LaPd2Ga3 (P6/mmm): theory against experiment

Volume. Calculations give 18.43 Å³/atom with HSE06, 18.33 Å³/atom with r2SCAN, 17.92 Å³/atom with PBEsol, 18.11 Å³/atom with r2SCAN+rVV10, 18.86 Å³/atom with PBE, 18.84 Å³/atom with PET-OMat-S (machine-learned potential), 18.9 Å³/atom with CHGNet 0.3.0 (machine-learned potential), 19.99 Å³/atom with BLYP, 19 Å³/atom with MACE-MPA-0 (machine-learned potential), 19.41 Å³/atom with LAK and 17.89 Å³/atom with OFR2. Measurements give 18.29 Å³/atom (diffraction).

Lattice constant c. Calculations give 4.305 Å with r2SCAN and 4.264 Å with PBEsol. Measurements give 4.276 Å (diffraction).

Lattice constant a. Calculations give 5.431 Å with r2SCAN and 5.393 Å with PBEsol. In the lab it is 5.444 Å (diffraction).